Calculated properties

Formula, Space group, Case, Theory, Remark, Result, measured
elpasolite CrKCs2F6, -, -, HSE06 hybrid DFT, -, density 4.190 g/cm³; mean distance to the nearest neighbour 2.252 Å; lattice constant a 9.071 Å; mean distance from the K site to its 6 nearest neighbours 2.614 Å, a = 9.004 Å (diffraction)
CaSb2RuO6, No. 146, -, HSE06 hybrid DFT, doubtful, net moment 0.2 μB per atom, -
Ti6Ge2Ta, No. 189, -, DFT (PBEsol), -, density of states within about 0.2 eV of the Fermi level 0.909 states/eV per atom; shear modulus (Hill average) 53.98 GPa; Young's modulus (Hill average) 142.1 GPa; elastic constant C11 209.1 GPa; elastic constant C12 100.7 GPa; elastic constant C13 106.1 GPa, -
hexagonal LiO, -, under uniaxial strain of -1.5% in the [1-100] direction, HSE06 hybrid DFT, -, mean transverse strain 0.320 %, -
IrCuMo4WTa, No. 25, -, r2SCAN meta-GGA, "doubtful: the average over energy may be far from the value at the Fermi level itself, and can even change the other way", density of states within about 0.2 eV of the Fermi level 1.084 states/eV per atom, -
Ag6AsPO8, No. 146, -1.5% equibiaxial strain in (10-10), r2SCAN meta-GGA, doubtful, hole mass (harmonic mean over directions) 2.025 m_e, -
CuSmO3, No. 221, -, DFT (PBEsol), -, density of states within about 0.2 eV of the Fermi level 1.464 states/eV per atom; spin polarisation near the Fermi level 85.41 %; largest spin moment on one atom 5.109 μB, -
ordered Zn0.875Hg0.125Se0.875Te0.125, No. 156, under uniaxial strain of +1% in the [0001] direction, HSE06 hybrid DFT, -, mean transverse strain -0.258 %, -
Al3Rh, No. 194, -, DFT-LDA, doubtful: it includes the strain energy of another functional's geometry, energy of formation -0.6 eV per atom, -
V2CuLaO7Cl, No. 123, -, PBEsol+DMFT, -, largest lasting moment of a d shell in the paramagnet 0.826 μB; largest instantaneous moment of a d shell 0.934 μB, -
Ba2UAg2S5, C2/m, -, DFT (PBEsol), without LO-TO splitting, top optical phonon 311 cm⁻¹, -
SrAg3, Pnma, -, MACE-MPA-0 (machine-learned potential), -, volume 25 Å³ per atom, -